Simulation summary

[a learned potential, harmonic, on a structure that the potential relaxed and DFT didn't] Cu2MgTiO4 (copper magnesium titanium oxide) (space group C2/m): MLIP-predicted lowest ω_opt(Γ) (< 0 if imaginary) = 92 1/cm, highest Γ-point phonon frequency without LO-TO splitting (machine-learning potential) = 747 1/cm, lowest vibrational wavenumber among modes that double the unit cell (machine-learned force field, negative when imaginary) = -41 1/cm, most negative phonon frequency (MLIP, 0 if no imaginary modes) = -41 1/cm, highest phonon wavenumber calculated with a machine-learning force field = 810 1/cm
[a learned potential, harmonic, on a structure that the potential relaxed and DFT didn't] SiO2 (space group R-3c): MLIP-predicted lowest ω_opt(Γ) (< 0 if imaginary) = 84 1/cm, highest Γ-point phonon frequency without LO-TO splitting (machine-learning potential) = 1238 1/cm, lowest vibrational wavenumber among modes that double the unit cell (machine-learned force field, negative when imaginary) = 80 1/cm, most negative phonon frequency (MLIP, 0 if no imaginary modes) = 0 1/cm, highest phonon wavenumber calculated with a machine-learning force field = 1286 1/cm, MLIP-predicted mean phonon wavenumber = 577 1/cm; vs experiment: SiO2 (P42/mnm): highest zone-centre phonon 966.2 cm⁻¹ (Raman)
[a learned potential, harmonic, on a structure that the potential relaxed and DFT didn't] CsMnVO4 (cesium manganese vanadium oxide) (space group R-3): MLIP-predicted lowest ω_opt(Γ) (< 0 if imaginary) = 58 1/cm, highest Γ-point phonon frequency without LO-TO splitting (machine-learning potential) = 909 1/cm, lowest vibrational wavenumber among modes that double the unit cell (machine-learned force field, negative when imaginary) = 17 1/cm, most negative phonon frequency (MLIP, 0 if no imaginary modes) = 0 1/cm, highest phonon wavenumber calculated with a machine-learning force field = 913 1/cm, MLIP-predicted mean phonon wavenumber = 331 1/cm
[a learned potential, harmonic, on a structure that the potential relaxed and DFT didn't] CdGe2TeI4 (space group P-3m1): MLIP-predicted lowest ω_opt(Γ) (< 0 if imaginary) = -43 1/cm, highest Γ-point phonon frequency without LO-TO splitting (machine-learning potential) = 182 1/cm, lowest vibrational wavenumber among modes that double the unit cell (machine-learned force field, negative when imaginary) = -43 1/cm, most negative phonon frequency (MLIP, 0 if no imaginary modes) = -43 1/cm, highest phonon wavenumber calculated with a machine-learning force field = 182 1/cm
[a learned potential, harmonic, on a structure that the potential relaxed and DFT didn't] Zr5S8 (zirconium sulfide) (space group R-3m): MLIP-predicted lowest ω_opt(Γ) (< 0 if imaginary) = 90 1/cm, highest Γ-point phonon frequency without LO-TO splitting (machine-learning potential) = 396 1/cm, lowest vibrational wavenumber among modes that double the unit cell (machine-learned force field, negative when imaginary) = -77 1/cm, most negative phonon frequency (MLIP, 0 if no imaginary modes) = -77 1/cm, highest phonon wavenumber calculated with a machine-learning force field = 396 1/cm
[a learned potential, harmonic, on a structure that the potential relaxed and DFT didn't] AlSb (aluminum antimonide) (space group Pm-3n): MLIP-predicted lowest ω_opt(Γ) (< 0 if imaginary) = 38 1/cm, highest Γ-point phonon frequency without LO-TO splitting (machine-learning potential) = 377 1/cm, lowest vibrational wavenumber among modes that double the unit cell (machine-learned force field, negative when imaginary) = 29 1/cm, most negative phonon frequency (MLIP, 0 if no imaginary modes) = 0 1/cm, highest phonon wavenumber calculated with a machine-learning force field = 377 1/cm, MLIP-predicted mean phonon wavenumber = 193 1/cm; vs experiment: AlSb (F-43m): highest zone-centre phonon 319 cm⁻¹ (infrared reststrahlen reflectivity)
[a learned potential, harmonic, on a structure that the potential relaxed and DFT didn't] La2Lu5Pd4 (space group I4/mmm), element: La: MLIP-predicted lowest ω_opt(Γ) (< 0 if imaginary) = 27 1/cm, highest Γ-point phonon frequency without LO-TO splitting (machine-learning potential) = 138 1/cm, lowest vibrational wavenumber among modes that double the unit cell (machine-learned force field, negative when imaginary) = 13 1/cm, most negative phonon frequency (MLIP, 0 if no imaginary modes) = 0 1/cm, highest phonon wavenumber calculated with a machine-learning force field = 139 1/cm, MLIP-predicted mean phonon wavenumber = 84 1/cm
[a learned potential, harmonic, on a structure that the potential relaxed and DFT didn't] NaSb3S5 (space group C2/m): MLIP-predicted lowest ω_opt(Γ) (< 0 if imaginary) = -92 1/cm, highest Γ-point phonon frequency without LO-TO splitting (machine-learning potential) = 337 1/cm, lowest vibrational wavenumber among modes that double the unit cell (machine-learned force field, negative when imaginary) = -108 1/cm, most negative phonon frequency (MLIP, 0 if no imaginary modes) = -108 1/cm, highest phonon wavenumber calculated with a machine-learning force field = 343 1/cm